{"compound": "W3GeSi5", "space_group": "Cm", "method": "SevenNet-l3i5 (machine-learned potential)", "heat of formation [eV per atom]": -0.28}
{"compound": "delta-molybdenum mononitride", "space_group": "P6_3mc", "system": "-1% uniaxial strain along [0001]", "measured": "unstrained MoN (P63mc): volume = 10.01 Å³/atom (diffraction)", "method": "GGA-PBE", "mean atomic volume [Å³ per atom]": 10.1}
{"compound": "Y2GeTiO6", "space_group": "R32", "method": "PW91", "mean atomic volume [Å³ per atom]": 14.6}
{"compound": "WMoS4", "space_group": "P-6m2", "method": "vdW-DF", "hole effective mass (harmonic mean over directions) [m0]": 0.848}
{"compound": "WSi2C3", "space_group": "P3m1", "method": "GGA-PBE", "ρ_0 × λ (∥ c) [10⁻¹⁶ Ω m²]": 53.65}
{"compound": "Mn5Fe5Si2C2", "space_group": "Cmcm", "method": "GGA-PBE", "mean atomic volume [Å³ per atom]": 10.3}
{"compound": "WSnS4", "space_group": "P3m1", "method": "PET-MAD-S 1.6 (machine-learned potential)", "remark": "doubtful: it includes the strain energy of another functional's geometry", "heat of formation [eV per atom]": -0.49}
{"compound": "HfZr2Ti2N5", "space_group": "R-3m", "system": "-1% uniaxial strain along [0001]", "method": "GGA-PBEsol", "lattice parameter a [Å]": 3.128, "c-axis length [Å]": 37.82, "crystallographic density D_x [g/cm^3]": 8.187, "mean NN distance [Å]": 2.184, "d_min(N–first shell) [Å]": 2.142, "first-shell N bond distance (max.) [Å]": 2.273}
{"compound": "SrCl2 (strontium chloride)", "space_group": "Pnnm", "system": "on the lattice of CaCl2", "method": "vdW-DF-C09", "frequency of the lowest Γ-point optical mode (negative values denote imaginary frequencies) [1/cm]": -48.04}
{"compound": "TaWTe4", "system": "sheet, +1% biaxial strain in its plane", "method": "MS2", "electronic DOS in a window of about ±0.2 eV centered on the Fermi energy [states/eV per atom]": 0.635, "energy difference ΔE with respect to the unstrained lattice [meV/atom]": 1.897, "mean in-plane stress (σ_xx + σ_yy)/2 (negative in compression) [N/m]": 0.879}
{"compound": "TiHf2SiO8", "space_group": "Pm", "method": "GGA-PBEsol", "mean atomic volume [Å³ per atom]": 10.7}
{"compound": "BaHfSn2O7", "space_group": "Imma", "method": "HSE", "calculated E_g^dir [eV]": 3.798}
{"compound": "FeNiB2", "space_group": "I-4m2", "system": "+3.6% biaxial strain in the (100) plane, other dimensions held", "method": "vdW-DF-C09", "magnetization M [μB per atom]": 0.32}
{"compound": "CoNi2Si", "space_group": "Fm-3m", "method": "AM05", "electronic DOS in a window of about ±0.2 eV centered on the Fermi energy [states/eV per atom]": 1.267, "⟨v_F⟩ [10⁵ m/s]": 2.136, "near-E_F spin polarization [%]": -53.75, "maximum site-projected spin moment [μB]": 1.050}
{"compound": "HfVO4", "space_group": "Cm", "method": "GGA-PBEsol", "remark": "doubtful", "maximum site-projected spin moment [μB]": 0.990}
{"compound": "TaNbO5", "space_group": "Pmm2", "system": "+1.2% shear strain between [100] and [010]", "method": "GGA-PBEsol", "calculated E_g^dir [eV]": 2.585}
{"compound": "SnSi2C3", "space_group": "I-4m2", "method": "DFT-LDA", "C13 [GPa]": 126.2, "C33 [GPa]": 332.1, "C44 [GPa]": 195.6}
{"compound": "tetragonal lead titanate", "space_group": "P4mm", "system": "-2% biaxial strain in the (110) plane", "method": "GGA-PBEsol", "calculated E_g^dir [eV]": 2.160}
{"compound": "Zr2SeTe3", "space_group": "P3m1", "system": "+0.5% biaxial strain in the (0001) plane", "method": "rev-vdW-DF2", "lattice parameter a [Å]": 3.873, "c-axis length [Å]": 13.54, "crystallographic density D_x [g/cm^3]": 6.085, "mean NN distance [Å]": 2.854, "d_min(Zr–first shell) [Å]": 2.716, "first-shell Zr bond distance (max.) [Å]": 2.957}
{"compound": "RhIr2NbO8", "space_group": "Imm2", "method": "MACE-MPA-0 (machine-learned potential)", "frequency of the lowest Γ-point optical mode (negative values denote imaginary frequencies) [1/cm]": 34.46}
{"compound": "MnO (manganese(II) oxide)", "space_group": "R-3m", "system": "-0.5% biaxial strain in the (0001) plane", "measured": "unstrained MnO (NaCl type, rhombohedrally distorted, R-3m): ordered moment = 4.7 μB (for Mn)", "method": "r²SCAN", "hole effective mass (harmonic mean over directions) [m0]": 0.829, "maximum site-projected spin moment [μB]": 4.423}
{"compound": "HfTiO4", "space_group": "P-4m2", "system": "at 12 GPa", "method": "GLLB-SC", "remark": "doubtful", "average electron effective mass [m0]": 1.47}
{"compound": "HfTa4NbC6", "space_group": "P3m1", "method": "GGA-PBE", "electronic DOS in a window of about ±0.4 eV centered on the Fermi energy [states/eV per atom]": 0.302}
{"compound": "In2GaSb2Bi", "space_group": "Cm", "method": "GGA-PBE", "calculated bandgap energy [eV]": 0.00}
{"compound": "TeI2 (tellurium diiodide)", "space_group": "P4_2/mnm", "system": "at 1 GPa", "method": "PBE+D3(BJ)", "lattice parameter a [Å]": 8.044, "c-axis length [Å]": 3.993, "crystallographic density D_x [g/cm^3]": 4.902, "mean NN distance [Å]": 2.994, "d_min(Te–first shell) [Å]": 2.994, "first-shell Te bond distance (max.) [Å]": 2.994}
{"compound": "PbCaHf2O6", "space_group": "P4/mmm", "method": "HSE06@PBE", "calculated E_g^dir [eV]": 4.680}
{"compound": "Pb3Si2C", "space_group": "I-4m2", "method": "PW91", "mean atomic volume [Å³ per atom]": 26.7}
{"compound": "Cs2LiBiCl6", "space_group": "Fm-3m", "method": "HSE06@PBE", "calculated E_g^dir [eV]": 4.962}
{"compound": "CsCl-type VRu", "system": "-1% biaxial strain in the (001) plane", "measured": "unstrained VRu (Pm-3m): volume = 13.50 Å³/atom (diffraction)", "method": "r²SCAN", "mean atomic volume [Å³ per atom]": 13.3}
{"compound": "Ba2ZrTiO6", "space_group": "Pmm2", "system": "-3% biaxial strain in the (001) plane, other dimensions held", "method": "GGA-PBEsol", "remark": "doubtful", "average electron effective mass [m0]": 0.85}
{"compound": "GeSi3O8", "space_group": "P312", "method": "GGA-PBEsol", "mean atomic volume [Å³ per atom]": 16.3}
{"compound": "Ge3Si13", "space_group": "Cm", "system": "-1.6% biaxial strain in the (001) plane", "method": "GGA-PBEsol", "hole effective mass (harmonic mean over directions) [m0]": 0.194}